First-principles data

crystal	space group	method	incompressibility [GPa]	experimental value
monoclinic Au₆Cu₂Pd	#12	r²SCAN	159	-
tetragonal Bi₄Ni₄Zr₂Hf	#121	r²SCAN	105	-
triclinic Bi₆ZnO₂₀As₄	#1	r²SCAN	58	-
tetragonal Ga₃Zn₄Ca	#123	r²SCAN	68	-
tetragonal La₂CaAs₂	#127	r²SCAN+rVV10	62	-
monoclinic NH₄VO₂(SO₄)·3H₂O	#4	r²SCAN+rVV10	38	-
orthorhombic Ni₅Cr	#65	r²SCAN	196	-
Sm2CuAs3O	Pnma	r²SCAN	91	-
monoclinic TaCu₃TeSe₂S	#8	r²SCAN	39	-
Al2O3	P21/m	r²SCAN	124	Al2O3 (phase not stated): bulk modulus 250 GPa
tetragonal Ti₂HfScSb₂	#107	r²SCAN	108	-
hexagonal La2O2S	P-3m1	r²SCAN	104	-
ZrPd6Ag	P4/mmm	r²SCAN	170	-
triclinic C₁₈H₂₀CuN₄O₆	#2	r²SCAN+rVV10	14	-
rhombohedral CeTl₂I₆	#148	r²SCAN+rVV10	12	-
Y2ZnSi2	P4/mbm	r²SCAN	86	-
Mg3RhGa	Cmcm	r²SCAN	78	-
SrNi3Zn2	P6/mmm	r²SCAN	105	-
tetragonal Ca₆As₃O₂	#139	r²SCAN	60	-
V3Cr3B4	Amm2	r²SCAN	294	-
tetragonal In₂ScCa	#123	r²SCAN	52	-
epsilon-Cu3Sn	Pmmn	r²SCAN	124	bulk modulus 113.8 GPa (ultrasonic pulse-echo)
hexagonal Al₂Au₃Mg₃	#193	r²SCAN	93	-
hexagonal K₂Pb₃C₃O₉F₂	#194	r²SCAN+rVV10	56	-